Formula  Symmetry  System  Theory  Remark  Result  measured
Ba5ScO6  No. 12  -  r²SCAN  -  net magnetic moment μ 0.0 μB per atom  -
PdPtTe3  No. 166  -  r²SCAN+rVV10  -  crystal density 9.58 g/cm³; E_compound − E_competing phases 49 meV/atom; cohesive energy of the solid 3.97 eV/atom; density of states at the Fermi level 0.33 per eV per atom  -
CaZn2(0001) surface  No. 194  -  r²SCAN  -  WF 2.3 eV  -
ZrSnO3  No. 148  -  r²SCAN  -  E_f -2.7 eV/atom  -
LiPd2Tl  No. 139  -  r²SCAN  -  crystal density 10.91 g/cm³; E_compound − E_competing phases -37 meV/atom; cohesive energy of the solid 3.38 eV/atom; density of states at the Fermi level 0.23 per eV per atom  -
Mg2SnGeN4  No. 31  H(i)  a hydrogen-like model (on r²SCAN's band mass)  a hydrogen-like estimate  donor level below the CBM 0.03 eV; distance of the deepest charge transition level from the closer band edge 0.03 eV  -
tricalcium divanadate  No. 12  -  HSE06  -  E_f -2.9 eV/atom  Ca3V2O8 (R3c): formation enthalpy = -3782.5 kJ/mol (298 K)
orthorhombic strontium zirconium trioxide  No. 62  -  G0W0 with spin-orbit coupling  -  theoretical electronic band gap 5.9 eV  -
chalcopyrite-type zinc tin diphosphide  -  -  r²SCAN  -  crystal density 4.52 g/cm³; E_compound − E_competing phases -26 meV/atom; cohesive energy of the solid 3.14 eV/atom  density = 4.52 g/cm³ (chalcopyrite, 298 K, X-ray)
Ni4Nb2O9  Pbcn  -  PBEsol  -  volume per atom 10 Å^3/atom  volume = 10.57 Å³/atom (diffraction)
inverse spinel magnesium thioindate(121) surface  No. 74  -  r²SCAN  -  VBM depth below vacuum 6.2 eV  -
ZrSn4O10  No. 2  -  r²SCAN  -  net magnetic moment μ 0.0 μB per atom  -